formula; space group; measured; method; result
RbSiF5; Ima2; -; PBE0; formation energy per atom -3.29 eV atom⁻¹
Y2Ni2Pb; P4/mbm; -; DFT-r2SCAN; "ρ 8.21 g/cm³; decomposition energy ΔEd (compound minus competing phases) 64 meV/atom; crystal binding energy relative to isolated atoms 4.55 eV atom⁻¹; total density of states (TDOS) at EF 0.57 per eV per atom"
Cr2B2O5; P-1; -; r2SCAN+U; formation energy per atom -2.26 eV atom⁻¹
Ca2C6S; R-3m; -; r2SCAN+rVV10; mean atomic volume 13.3 Å^3/atom
HgCdSe2; I-42d; -; DFT-PBE; "ρ 6.47 g/cm³; decomposition energy ΔEd (compound minus competing phases) 4 meV/atom; crystal binding energy relative to isolated atoms 1.96 eV atom⁻¹; total density of states (TDOS) at EF 0.00 per eV per atom"
IrMoO4; P2_1; -; DFT-r2SCAN; formation energy per atom -1.50 eV atom⁻¹
LiPN2; I-42d; -; DFT-r2SCAN; "rigidity modulus 107 GPa; E-modulus 258 GPa"
Ni3V2O8; R-3m; Ni3V2O8 (Cmce): volume 10.74 Å³/atom (diffraction); r2SCAN+rVV10; mean atomic volume 10.4 Å^3/atom
Cs2Tl3I7; P4/mmm; -; r2SCAN+rVV10; "ρ 5.70 g/cm³; decomposition energy ΔEd (compound minus competing phases) 64 meV/atom; crystal binding energy relative to isolated atoms 2.48 eV atom⁻¹"
Ca2BeN2; Ibam; -; DD-RSH-CAM; calculated DD-RSH-CAM minimum direct gap minus fundamental gap 0.00 eV
CaB6O10; P1; -; DFT-r2SCAN; magnetic moment per atom 0.00 μB per atom
RbOH·3H2O; P1; -; PBE0; PBE0 band gap 7.38 eV